Q: What does PBEsol give for Ba₂GaTaO₆ (P4/mmm, no. 123)?
A: The cell volume per atom is 13.1 Å³ per atom.

Q: What does PBE give for ordered GaP₀.₅As₀.₅ (P4̄m2, no. 115) (in the Al₂PAs lattice)?
A: The C33 is 112.5 GPa, the C44 is 57.31 GPa, the Poisson's ratio (Voigt–Reuss–Hill average) is 0.230, the longitudinal sound velocity vl (polycrystalline) is 5.337 km s⁻¹, the transverse sound velocity vt of the polycrystalline aggregate is 3.159 km s⁻¹ and the ΘD (elastic) is 370.9 K.

Measurements on Bi (R-3m) find a volume of 35.38 Å³/atom (diffraction).
Q: What does r2SCAN give for simple cubic Bi?
A: The cell volume per atom is 34.3 Å³ per atom.

Q: What does r2SCAN give for a freestanding sheet of VZrSe₄?
A: The electronic DOS in a window of about ±0.2 eV centered on the Fermi energy is 0.301 states/eV per atom, the spin polarization near the Fermi level is 69.84 % and the max. atomic spin moment ms is 1.444 Bohr magnetons.

Q: What does MACE-MPA-0 (machine-learned potential) give for WHf₃O₈ (Cmmm, no. 65) (remark: without LO-TO splitting)?
A: The highest-frequency Γ mode without LO–TO splitting is 709 cm-1.

Experiment gives SrZrO3 (Pnma) a formation enthalpy of -1767.3 kJ/mol, or -3.6634 eV/atom (298 K).
Task: estimate the PBEsol result for orthorhombic perovskite SrZrO₃ (Pnma, no. 62).
Answer: ΔHf -3.40 eV per atom

Q: What does PBE give for MnFe₄Pd₂Ni₃ (P4mm, no. 99) (+2.25% axial strain in the [100] direction)?
A: The cell volume per atom is 12.7 Å³ per atom.

When YP (Fm-3m) is measured, the formation enthalpy is -73.7 kcal/mol, or -1.6 eV/atom (NaCl type).
Task: estimate the MACE-MPA-0 (machine-learned potential) result for YP (Fm3̄m, no. 225).
Answer: ΔHf -1.64 eV per atom

Task: estimate the PBE result for Ga₃Al₃NSb₅ (Pmm2, no. 25).
Answer: electronic DOS in a window of about ±0.4 eV centered on the Fermi energy 0.146 states/eV per atom

Q: What does LDA give for In₂AlP₂Sb (I4̄m2, no. 119) (biaxially strained by +1.5% in the (001) plane)?
A: The strain energy is 3.119 meV per atom and the average in-plane stress (σxx + σyy)/2 (tensile > 0) is 1.258 GPa.

Task: estimate the PBEsol result for Li2YInO4 (I-4m2).
Answer: low-frequency dielectric constant 37.7

Task: estimate the PBE+D3(BJ) result for Janus SnSSe (P3m1, no. 156).
Answer: cell volume per atom 24.0 Å³ per atom

Task: estimate the PBEsol result for C₂SiN₄ (Pm, no. 6).
Answer: ΔHf 0.08 eV per atom

Task: estimate the PET-OMAD-S (machine-learned potential) result for ordered In₀.₂₅Ga₀.₇₅N (Pm, no. 6) (+2% axial strain in the [010] direction).
Answer: strain energy 3.407 meV per atom and σ (uniaxial, tension positive) 4.348 GPa

Task: estimate the MACE-MPA-0 (machine-learned potential) result for BaAl₂TiO₆ (P4/mmm, no. 123).
Answer: cell volume per atom 10.7 Å³ per atom

Q: What does GLLB-SC give for BeBrCl (Ima2) (+1% uniaxial strain along [001])?
A: The theoretical band gap is 9.40 eV.

Task: estimate the MACE-MPA-0 (machine-learned potential) result for Y₄PO₄Cl (P2/m, no. 10).
Answer: lowest optical phonon frequency at Γ (imaginary shown as negative) 98.46 cm-1

Q: What does r2SCAN+rVV10 give for Fe8Co7Ni (P4/mmm) (-2% biaxial strain in the (001) plane)?
A: The net magnetic moment μ is 2.32 μ_B/atom.

Task: estimate the PBE result for Sr₂RuPbO₆ (I4/m, no. 87).
Answer: net magnetic moment μ 0.24 μ_B/atom

Q: What does r2SCAN give for NbP (P6̄m2, no. 187) (remark: doubtful: it includes the strain energy of another functional's geometry)?
A: The ΔHf is -1.05 eV per atom.

Q: What does PBE+D3(BJ) give for Al₄TeSe₂S (P3m1, no. 156) (+1.5% biaxial strain parallel to (0001), zero out-of-plane strain)?
A: The average nearest-neighbor distance is 2.487 Å, the minimum distance from Te to its nearest neighbors is 2.618 Å and the longest Te–X distance (X = first-shell neighbor) is 2.618 Å.

Measurements on In0.25Ga0.75As (alloy, F-43m) find a band gap of 1.18 eV (film, strained on GaAs, optical measurement).
Task: estimate the HSE06+D3(BJ)-ATM result for InGa3As4 (P-43m) (-2.4% biaxial strain in the (001) plane).
Answer: theoretical lowest direct band-gap energy E_dir 1.051 eV

Task: estimate the B3LYP result for SnGeTe2 (R-3m) (+4.5% shear strain between [1-100] and [0001]).
Answer: theoretical band gap 0.54 eV

Task: estimate the PBEsol result for LiHTaNbO6 (R3).
Answer: theoretical lowest direct band-gap energy E_dir 3.287 eV